First-principles data

* Ca4Mg3H14 in P31m, neutral Mg vacancy, 63-atom cell, from the pure elements: rSCAN (remark: doubtful: it includes the strain energy of another functional's geometry) ΔEf 2.83 eV
* Ga₇P₄Sb₃ in Cm, neutral vacant Sb site (Va_Sb) (site 2 of 3), vs. pure elements, 42 atoms/cell: HSE06 (remark: doubtful: it includes the strain energy of another functional's geometry) ΔEf 2.60 eV
* Ti2NbAl5 in I4/mmm, (100) surface, 9.8 Å film: HISS work function Φ 4.24 eV
* ordered Hg₀.₃₇₅Zn₀.₆₂₅Te in Cm, neutral vacant Zn site (Va_Zn) (site 1 of 4), vs. pure elements, 32 atoms/cell: PBEsol ΔEf 1.91 eV
* ordered W₀.₄Mo₀.₆S₂ in Cm: HISS+SOC calculated electronic band gap 1.47 eV [measured: W0.4Mo0.6S2 (alloy, P63/mmc): optical gap 1.83 eV (film, 5.2 nm, A exciton peak in optical transmission)]
* CrB-type BV(100) surface, film 4.5 angstroms in thickness: HSE06 calculated electronic band gap 0.00 eV [measured: bulk BV (Cmcm): band gap 0 eV (metallic, no gap)]
* AuCr₄GaS₈ in F4̄3m, Co replacing Au (Co_Au), substitution level 1/4: r2SCAN (remark: not the ground state; doubtful) spin polarization around the Fermi energy -27.07 %
* AlTaTi in P6₃/mmc: r²SCAN+rVV10 D(E) averaged from about 0.2 eV below to about 0.2 eV above EF 0.343 states/eV per atom
* Ag₂Cd₆SrZn₂ in Amm2: PBEsol (remark: doubtful) E_mix (ref. SrCd₆Zn₄ and SrCd₆Ag₄, both P6̄m2) 2.077 meV atom⁻¹
* InPt₂Sc(110) surface in P4/mmm, film 12.1 angstroms in thickness: SCAN+rVV10 work function Φ 4.43 eV
* Ag₂GeIn₂O₆ in C2/m: TASK conduction-band effective mass 0.39 m₀
* Hf2ZrPd4As4 in I-42m: r²SCAN+rVV10 conduction-band effective mass 0.43 m₀
* BiIn₂SbTe₆ in Pm, two-dimensional (2D) nanosheet, 2L: PBEsol+D3 (remark: doubtful) VBM depth below vacuum 4.64 eV
* BiNbZr₂(110) surface in P4/mmm, film 10.4 angstroms in thickness: PBEsol surface energy γ 1.36 J/m^2
* SeSr₆Te₅ in C2/m: MACE-MPA-0 (machine-learned potential) bulk modulus 35 GPa
* MnFe2Ni3 in P4/mmm, (101) surface, 4.8 Å film: LDA (remark: doubtful: it includes the strain energy of another functional's geometry) surface energy γ 3.44 J/m^2
* Ir3WO8 in Immm: OFR2 (remark: doubtful: it includes the strain energy of another functional's geometry) enthalpy of formation -1.18 eV atom⁻¹
* Au₄GaSb₂Sn(100) surface in I4/mmm, film 11.2 angstroms in thickness: HSE06 (remark: doubtful: it includes the strain energy of another functional's geometry) surface energy γ 0.34 J/m^2
* La₂O₇Sn₂ in Fd3̄m, Nb replacing Sn (Nb_Sn), substitution level 1/8: HSE06 calculated largest eigenvalue gap in the neighborhood of the Fermi level 3.183 eV, calculated ε(lowest unoccupied) − ε(highest occupied) 1.213 eV, total spin magnetic moment of the cell 1 Bohr magnetons, highest spin moment of any atom 0.577 Bohr magnetons [measured: undoped La2O7Sn2 (cubic, Fd-3m): optical gap 3.93 eV (hydrothermal powder, 13 nm crystallites, from absorption edge, UV-vis diffuse reflectance)]
* MgNiSi(100) surface in P4/nmm, film 3.8 angstroms in thickness: WC (remark: doubtful) work function Φ 4.05 eV
* AlB2-type ZrB2 in P6/mmm, La substituting for Zr, 1 in 8: r2SCAN energy of substitution 4.12 eV
* CaAsP2 in P-1: HSE06 bulk modulus 52 GPa
* V₄WZr in F4̄3m, neutral vanadium-on-W antisite, supercell of 24 atoms: r2SCAN D(E) averaged from about 0.4 eV below to about 0.4 eV above EF 1.400 states/eV per atom
* FeMn₆Pt in P6̄m2: PBEsol ρ 11.09 g/cm3, mean distance to the closest neighbouring atom 2.410 Å, lattice parameter a 5.038 Å, c 3.955 Å, mean bond length at the Mn site for 12-fold coordination 2.481 Å
* L11 CuPt in R3̄m, Ag replacing Pt (Ag_Pt), substitution level 1/16: WC D(E) averaged from about 0.4 eV below to about 0.4 eV above EF 0.519 states/eV per atom
* LiSr2CuO4 in P4/mmm, neutral Cu vacancy, 32-atom cell, from the pure elements: vdW-DF2 ΔEf 3.73 eV
* Al₂Pd in Fm3̄m, Ru replacing Pd (Ru_Pd), substitution level 1/16: HSE06 D(E) averaged from about 0.4 eV below to about 0.4 eV above EF 0.313 states/eV per atom
* InGa4P4As in R3m, (11-20) surface, 7.9 Å film: HSE06 VBM depth below vacuum 5.71 eV
* BaPd2SnSb in P4/nmm: PBEsol+DMFT max. long-lived d moment (PM state) 0.025 Bohr magnetons, largest unscreened (instantaneous) d-shell local moment 0.665 Bohr magnetons, mass enhancement m*/m 1.012
* Mo₂P₄TaW(112̄0) surface in P3m1, film 6.4 angstroms in thickness: PBEsol surface energy γ 2.68 J/m^2
* Zr3Ti3Ir2 in R32: AM05 (remark: doubtful: it includes the strain energy of another functional's geometry) enthalpy of formation -0.46 eV atom⁻¹
* C₃Si₂Ti in Cm, neutral vacant Ti site (Va_Ti) (site 2 of 2), supercell of 48 atoms: HSE06 mean outward NN displacement Δr around the defect -0.214 Å, max. displacement of host atoms 0.928 Å